monoclinic CBr2OS in P21/c by rVV10 -> bulk modulus 12 GPa
trigonal Cs2LiCrF6 in P-3m1 by MS-B86bl -> cell volume per atom 19.0 A^3/atom
C4HN5 in P21/c, +1% uniaxial strain along [100] by rVV10 -> cell volume per atom 12.3 A^3/atom; vs lab value: unstrained C4HN5 (P21/c): volume 12.72 Å³/atom (200 K, diffraction)
Sn4GeTe5 in I4/mmm, +1.5% uniaxial strain along [001] by MS0 -> cell volume per atom 30.7 A^3/atom
cubic WRu in Pm-3m by r²SCAN (remark: doubtful: the cell is unstable against strain in DFT) -> elastic stiffness constant C11 199.4 GPa, elastic stiffness constant C12 348.1 GPa, elastic stiffness constant C44 115.7 GPa
CrIr4 in I4/m, on the lattice of CrCo4 by GGA-PBEsol -> density of states within about 0.2 eV of the Fermi energy 0.630 states/eV per atom
cubic Na9PTe3 in Pm-3m by GGA-PBEsol -> average electron effective mass 0.18 m0
orthorhombic CSe in Pnma, at a pressure of 1 GPa by LDA -> average electron effective mass 1.09 m0
NaAg2AlBr6 in Fm-3m by r²SCAN -> cell volume per atom 28.0 A^3/atom
tetragonal CrNb2CN2 in I4/mmm by GGA-PBEsol -> formation energy per atom -0.75 eV atom⁻¹
orthorhombic BaYAlO4 in Imma by SevenNet-0 (machine-learned potential) -> cell volume per atom 15.2 A^3/atom
orthorhombic HfSc2Pt2Ag3 in Amm2, at a pressure of 20 GPa by r²SCAN -> cell volume per atom 16.6 A^3/atom